According to DFT (PBEsol), tetragonal Tl₂LiBiCl₆ (space group P4/mmm) (remark: without LO-TO splitting) has a top zone-centre optical mode of 258 1/cm.

At the DFT (PBE) level, cubic MnN₂O₆ (space group Pa3̄) shows a largest local spin magnetic moment μ_spin of 4.841 Bohr magnetons.

According to DFT (PBE), trigonal Cd₃S₂Se (space group P3m1) (-2% isotropic strain within the (0001) plane) has a total energy per atom referenced to zero strain of 6.699 meV/atom and a mean in-plane normal stress in the tension-positive convention of -1.827 GPa.

According to DFT-LDA, orthorhombic Sn₇ZnO₈ (space group Pmm2) (biaxially strained by -1.5% in the (001) plane, cell otherwise fixed) has a calculated minimum direct energy gap of 1.266 eV.

According to HSE06@PBE, orthorhombic Cd₂Zn₆SeS₅Te₂ (space group Cmm2) (+2% isotropic strain within the (001) plane) has a calculated band-gap energy of 1.7 eV.

At the MEAM (force field) level, B2 CoFe (space group Pm-3m) (-2.4% biaxial strain in the (001) plane) shows a volume per atom of 12 A^3/atom. In the lab, unstrained CoFe (Pm-3m) shows a volume of 11.66 Å³/atom (diffraction).

At the HSE06@PBE level, trigonal GaAl₂Sb₃ (space group P3m1) (uniaxial strain ε = +1.2% along [0001]) shows a calculated minimum direct energy gap of 0.947 eV.

At the DFT (PBEsol) level, tetragonal TaIrAl₂ (space group I4̄m2) (uniaxial strain ε = -2.4% along [110]) shows a volume per atom of 15 A^3/atom.

According to DFT (PBE), orthorhombic cadmium antimonide (CdSb) (space group Pbca) has a volume per atom of 30 A^3/atom. Experimentally, it has a volume of 28.46 Å³/atom (diffraction).

According to DFT (PBEsol), orthorhombic potassium tritelluride (K₂Te₃) (space group Pnma) has a calculated minimum direct energy gap of 0.748 eV.

According to r2SCAN+D4, rock-salt AgCl (space group Fm-3m) has a volume per atom of 21 A^3/atom. When it is measured, the volume is 21.33 Å³/atom (diffraction).

According to DFT (r2SCAN), hexagonal tungsten phosphide (WP) (space group P6̄m2) (uniaxial strain ε = -1% along [112̄0]) has a density of states within about 0.2 eV of the Fermi energy of 0.364 states/eV per atom and a Fermi-surface average of v_F of 7.013 10⁵ m/s.

According to DFT (PBE), wurtzite indium antimonide (uniaxial strain ε = +2.4% along [11̄00]) has a volume per atom of 37 A^3/atom. In the lab, unstrained InSb (F-43m) shows a volume of 34.12 Å³/atom (diffraction).

According to PBE0@PBE, an isolated sheet of AuHO₂ (uniaxial Δa/a_0 = -0.75%, with a the shortest lattice vector) (remark: doubtful) has a conduction band minimum below the vacuum level of 4.2 eV.

At the PET-OMat-S (machine-learned potential) level, orthorhombic Fe₂PtPdNi₄ (space group Amm2) (uniaxial strain ε = -1.5% along [001]) shows a volume per atom of 12 A^3/atom.

According to PET-MAD-S 1.6 (machine-learned potential), rhombohedral Ta₃Ti₂V₂C₇ (space group R3̄m) has a volume per atom of 10 A^3/atom.

According to vdW-DF-cx, Zn4SSe2Te (space group Pmm2) (+2% uniaxial strain along [100]) has a volume per atom of 23 A^3/atom.

At the RPBE level, Co3S4 (space group Fd-3m) shows a density of states within about 0.4 eV of the Fermi energy of 0.675 states/eV per atom.

At the DFT (PBEsol) level, Sn4ZnSe5 (space group I4/mmm) (at 1 GPa) shows a density of states within about 0.2 eV of the Fermi energy of 0.107 states/eV per atom.

At the DFT (PBEsol) level, a sheet of As2Te3 (+1.5% uniaxial strain along a shortest lattice vector, other dimensions held) shows an average nearest-neighbor distance ⟨d_NN⟩ of 2.715 Å, a thickness between the outermost atoms of 5.949 Å, a minimum first-shell distance around As of 2.634 Å and a maximum distance from As to its first-shell neighbors of 2.934 Å.

According to DFT (PBE), B20 cobalt monosilicide (biaxially strained by +1.5% in the (111) plane, cell otherwise fixed) (remark: without LO-TO splitting) has a top zone-centre optical mode of 409 1/cm. As measured, unstrained CoSi (B20 cubic, P213) has a highest zone-centre phonon of 423.4 cm⁻¹ (single crystal, 40 K, inelastic neutron scattering).

According to DFT (r2SCAN), rhombohedral GeSn₄ (space group R3̄m) (uniaxial strain ε = +1.2% along [010]) has a density of states within about 0.2 eV of the Fermi energy of 0.047 states/eV per atom.

According to TPSS, tetragonal NaBiHf₂O₆ (space group P4/mmm) (under an applied pressure of 10 GPa) has a calculated minimum direct energy gap of 2.861 eV.

According to SevenNet-l3i5 (machine-learned potential), CuAu-ordered InGaSb2 (space group P-4m2) has a volume per atom of 33 A^3/atom.

At the RPBE level, AlLuO3 (space group P-3m1) shows a calculated minimum direct energy gap of 3.220 eV.

At the DFT (PBE) level, tetragonal Sr₂TiNbO₆ (space group P4/mmm) (using the Sr₂ZrNbO₆ cell parameters) (remark: doubtful: the k-mesh, or the interpolation on it, may be too coarse) shows a density of states within about 0.2 eV of the Fermi energy of 0.243 states/eV per atom.

At the PET-OMat-S+D3(BJ) (machine-learned potential) level, orthorhombic GeSnO₄ (space group Cmmm) shows a volume per atom of 11 A^3/atom.

According to PBE+D3(BJ), rhombohedral AuAgO₈Br₂ (space group R3m) (under an applied pressure of 1.5 GPa) has a length of lattice vector a of 6.248 Å, a c of 23.64 Å, a density of 3.693 g/cc, an average nearest-neighbor distance ⟨d_NN⟩ of 1.758 Å, a minimum first-shell distance around O of 1.623 Å and a maximum distance from O to its first-shell neighbors of 1.703 Å.

According to GFN1-xTB (tight binding), an isolated sheet of WMoS₄ (uniaxial Δa/a_0 = -1.5%, with a the shortest lattice vector) has a total energy per atom referenced to zero strain of 2.128 meV/atom and a 2D uniaxial stress σ (positive in tension) of -1.544 N/m.

At the DFT (PBE) level, Mg2TiSiO6 (space group R3) shows a calculated minimum direct energy gap of 3.409 eV.

At the GFN1-xTB (tight binding) level, Ga5AlN6 (space group P3m1) shows a volume per atom of 13 A^3/atom.

At the LDA+U level, HFeO2 (space group P-1) (at 6 GPa) shows a net magnetic moment μ of 0.0 μ_B/atom.